Calculated properties

α-argentic fluoride by r2SCAN+D3(BJ) => density of states within about 0.4 eV of the Fermi level 0.518 states/eV per atom
VTiSi<sub>2</sub>(010) surface (space group Cmmm), d<sub>slab</sub> = 4.2 Å by GGA-PBEsol => mean distance to the nearest neighbour 2.514 Å, distance between the film's outermost nuclei 2.090 Å, shortest distance between two atoms 2.498 Å
ordered In<sub>0.6</sub>Ga<sub>0.4</sub>P<sub>0.2</sub>As<sub>0.8</sub>(11-20) surface (space group R3m), d<sub>slab</sub> = 4.2 Å by vdW-DF => electron affinity 3.56 eV
B20 manganese silicide(001) surface, d<sub>slab</sub> = 4.5 Å by GGA-PBE => mean distance to the nearest neighbour 2.363 Å, distance between the film's outermost nuclei 3.043 Å, shortest distance between two atoms 2.332 Å
TiMoWNiGe<sub>8</sub> (space group Pm) by PET-OMat-S (machine-learned potential) => bulk modulus 111 GPa
CdHgZnS<sub>3</sub>(11-20) surface (space group P3m1), d<sub>slab</sub> = 6.0 Å by HSE06@PBE => calculated band gap 2.55 eV
α-cobalt metal (space group P6<sub>3</sub>/mmc) by SevenNet-0 (machine-learned potential) => volume 10.8 Å³ per atom [expt.: volume 11.08 Å³/atom (diffraction)]
4H-carborundum(10-10) surface, 10.7-Å-thick slab passivated with hydrogen by HSE06@PBE => calculated band gap 3.56 eV [expt.: bulk SiC (4H, P63mc): band gap 3.28 eV]
beta-trisilicon tetranitride (space group P6<sub>3</sub>/m), neutral interstitial nitrogen, calculated in a cell of 28 atoms by GGA-PBEsol => largest shift of a host atom 0.529 Å
cubic zinc monosulfide by r²SCAN => calculated band gap 2.70 eV [expt.: band gap 3.54 eV (zincblende, 300 K, direct)]
ordered In<sub>0.5</sub>Ga<sub>0.25</sub>Al<sub>0.25</sub>N (space group Pm) by revPBE (remark: doubtful: it includes the strain energy of another functional's geometry) => energy of mixing from Ga3AlN4 and In3AlN4 in the Pm structure -1.653 meV/atom
ordered In<sub>0.5</sub>Ga<sub>0.5</sub>Te (space group P6<sub>3</sub>mc) by PBEsol+D4 (remark: doubtful: the gap is so narrow that the bands may be crossed or inverted) => calculated smallest direct gap 0.167 eV
Zn<sub>6</sub>Ga<sub>2</sub>AlBN<sub>8</sub> (space group P1) by SCAN (remark: doubtful: it includes the strain energy of another functional's geometry) => energy of mixing from Zn3GaAlN4 and Zn3GaBN4 in the Cc structure 0.032 meV/atom
zinc blende gallium monoarsenide(110) surface, d<sub>slab</sub> = 18.1 Å by PET-OMat-S (machine-learned potential) => surface energy 0.54 J/m² [expt.: surface energy 0.86 J/m² (zinc-blende, (110) face)]
ordered Na<sub>0.5</sub>Li<sub>0.5</sub>AlSe<sub>2</sub> (space group C222<sub>1</sub>), neutral sodium-site vacancy, calculated in a cell of 32 atoms by LDA => calculated widest gap near the Fermi level 2.345 eV, calculated gap between filled and empty levels 0.000 eV
ordered AlP<sub>0.5</sub>As<sub>0.5</sub> (space group P3m1), sulfur dopant on a phosphorus site (site 3 of 3), site fraction 1/12 by r²SCAN => lattice constant a 3.945 Å, lattice constant c 19.25 Å, mean distance from the doped site to its 4 nearest neighbours 2.456 Å, change in volume per atom -0.326 %